Simulation summary

DFT (PBEsol) run on KFeSSe (space group Cc, No. 9) (remark: not the ground state) finished: electronic density of states near the Fermi level (within about 0.2 eV) = 0.468 states/eV per atom, near-EF spin polarization = 36.56 %, maximum local spin moment = 2.248 Bohr magnetons
rSCAN run on ScSi2TaO8 (space group I-4m2, No. 119) finished: calculated bandgap energy = 4.18 eV
DFT (PBEsol) run on Zr3TiSi4 (space group Pm, No. 6) finished: formation energy = -0.96 eV per atom
DFT (PBE) run on Ag2Cu3NiSn2 (space group Pm, No. 6) finished: lattice parameter a = 5.675 Å, cell length b = 4.441 Å, c = 5.784 Å, crystal density = 9.098 g/cm³, average nearest-neighbour interatomic distance = 2.701 Å, lattice angle β of the conventional cell = 118.4 deg
HSE03 run on VCuI2F (space group P2/m), on the lattice of VCuBr2F finished: magnetic moment = 0.00 μB/atom
PBE0@PBE run on AsSbSe2Te, 2D form (remark: doubtful) finished: VBM depth below vacuum = 5.96 eV
rSCAN run on hexagonal dinickel silicide finished: electronic density of states near the Fermi level (within about 0.2 eV) = 0.536 states/eV per atom
DFT (PBE) run on B2 WMo finished: crystal density = 14.54 g/cm³, average nearest-neighbour interatomic distance = 2.748 Å, lattice parameter a = 3.173 Å, average of the 12 shortest interatomic distances from the Mo site = 2.890 Å
DFT (PBE) run on B2 FeCo (remark: doubtful) finished: electronic density of states near the Fermi level (within about 0.2 eV) = 0.719 states/eV per atom, average Fermi velocity = 3.431 10⁵ m/s
PET-OMat-S (machine-learned potential) run on Nb3WO8 (space group Immm, No. 71) (remark: without LO-TO splitting) finished: highest phonon wavenumber at q = 0 (without LO–TO splitting) = 684 cm^-1
MEAM (force field) run on MnFeCo (space group I4mm, No. 107), uniaxially strained by -2% along [100] finished: average volume per atom = 11.6 Å^3/atom
DFT (PBE) run on WMoO6 (space group P4/nmm, No. 129), +1% isotropic strain within the (110) plane finished: calculated bandgap energy = 0.38 eV
Vashishta (force field) run on InP (indium(III) phosphide), under uniaxial strain of -3% in the [110] direction, other dimensions fixed finished: lowest zone-centre optic mode frequency (negative when imaginary) = 341.7 cm^-1
DFT (LDA) run on IrPt (space group Cmmm, No. 65) (remark: doubtful: it includes the strain energy of another functional's geometry) finished: formation energy = 0.25 eV per atom
LDA (VWN) run on AgCdSb (space group F-43m) finished: electronic density of states near the Fermi level (within about 0.2 eV) = 0.319 states/eV per atom, average Fermi velocity = 9.240 10⁵ m/s
DFT (PBE) run on Ta5WN3 (space group Cm, No. 8), -2% isotropic strain within the (100) plane finished: average volume per atom = 13.0 Å^3/atom
DFT (PBE) run on LiBS2 (lithium metathioborate) (space group I-42d, No. 122) finished: crystal density = 2.281 g/cm³, average nearest-neighbour interatomic distance = 2.064 Å, lattice parameter a = 5.370 Å, c = 8.266 Å, average of the 4 shortest interatomic distances from the Li site = 2.422 Å
PET-OMat-S (machine-learned potential) run on SbI3 (antimony triiodide), 2D form, -1.6% equibiaxial in-plane strain finished: strain energy per atom = 1.594 meV per atom, average in-plane stress (tensile positive) = -0.257 N/m
SCAN run on B2 NbRu finished: electronic density of states near the Fermi level (within about 0.2 eV) = 1.395 states/eV per atom, average Fermi velocity = 3.385 10⁵ m/s
r2SCAN+D3(BJ) run on AlBN2 (space group P-6m2, No. 187) finished: average volume per atom = 12.3 Å^3/atom
DFT (PBEsol) run on MgV2O6 (magnesium metavanadate) (space group C2/m, No. 12), uniaxially strained by +0.8% along [100] finished: hole effective mass (harmonic mean over directions) = 3.268 m_e, strain energy per atom = 0.024 meV per atom, axial stress under uniaxial loading (tensile positive) = 0.236 GPa
PBE+U run on BaCrSi3O9 (space group P-6c2, No. 188) finished: lattice parameter a = 6.679 Å, c = 9.791 Å
PET-OMat-S (machine-learned potential) run on Zr3TiO6Te2 (space group Pm, No. 6), -0.8% isotropic strain within the (010) plane finished: average volume per atom = 17.0 Å^3/atom
PET-MAD-S 1.6+D3(BJ) (machine-learned potential) run on PbBi6Te10 (space group R-3m, No. 166) finished: average volume per atom = 34.9 Å^3/atom [expt.: volume 33.75 Å³/atom (diffraction)]
hybrid DFT (HSE06) run on LiScO2 (space group P41212) finished: calculated smallest valence-to-conduction band gap at the same k-point = 5.908 eV
MACE-MPA-0 (machine-learned potential) run on ScGa2AlO6 (space group R3, No. 146) finished: bulk elastic modulus = 185 GPa
DFT (PBE) run on Co7P5Sb2 (space group Cmc21, No. 36) finished: maximum local spin moment = 0.000 Bohr magnetons
PBE+D3(BJ) run on AgAlS2 (space group P3m1) finished: conduction-band effective mass = 0.20 m_e
PET-OMAD-S (machine-learned potential) run on In3CuS3Te2 (space group P-62m) finished: formation energy = -0.15 eV per atom
DFT (r2SCAN) run on FePtGe2 (space group P21, No. 4), under biaxial strain of +2.4% in the (001) plane, other dimensions fixed finished: magnetic moment = 0.00 μB/atom
DFT (LDA) run on In3Ga (space group Cmmm, No. 65) finished: formation energy = 0.03 eV per atom
DFT (PBEsol) run on GaAl2N3 (space group Cm) finished: conduction-band effective mass = 0.26 m_e